[DFT-LDA] trigonal ordered Ge0.25Si0.75 (space group P3m1, no. 156): θD^el = 536.0 K
[GGA-PBE] chalcopyrite SnZnP2: θD^el = 344.9 K; vs experiment: Debye temperature 352 K (chalcopyrite)
[GGA-PBEsol] rhombohedral Ga5ScN6 (gallium scandium nitride) (space group R3, no. 146): θD^el = 563.1 K
[PET-OMat-S (machine-learned potential)] orthorhombic Al4PAs2Sb (space group Amm2, no. 38): θD^el = 363.5 K
[GGA-PBEsol] K2TaBiO6 (space group Amm2): θD^el = 466.6 K
[GGA-PBEsol] rhombohedral CdRb4AsP (space group R3m, no. 160): θD^el = 141.2 K
[GGA-PBEsol] hexagonal Sc2InGaO6 (scandium indium gallium oxide) (space group P-6m2, no. 187): θD^el = 518.6 K
[DFT-LDA] trigonal ordered Mg0.75Zn0.25Se (space group P3m1, no. 156): θD^el = 247.0 K
[DFT-LDA] wurtzite GaN (space group P63mc, no. 186): θD^el = 622.4 K; vs experiment: Debye temperature 636 K (wurtzite, 0 K, from elastic constants, derived from measured elastic constants)
[GGA-PBEsol] tetragonal ordered Hf0.5Zr0.5N (space group P4/mmm, no. 123): θD^el = 576.1 K
[r²SCAN] WTaFe2 (space group Fm-3m): θD^el = 320.4 K
[GGA-PBEsol] orthorhombic Nb3Al5 intermetallic (space group Pmmm, no. 47): θD^el = 488.5 K
[r²SCAN] YTlO3 (space group R32): θD^el = 323.6 K
[GGA-PBEsol] tetragonal Li2BaTa2O7 (lithium barium tantalum oxide) (space group I4/mmm, no. 139): θD^el = 484.2 K
[MACE-MPA-0 (machine-learned potential)] cubic AuO2 (gold oxide) (space group Fm-3m, no. 225): θD^el = 342.7 K
[GGA-PBE] LuGa2AlO6 (space group R3): θD^el = 518.2 K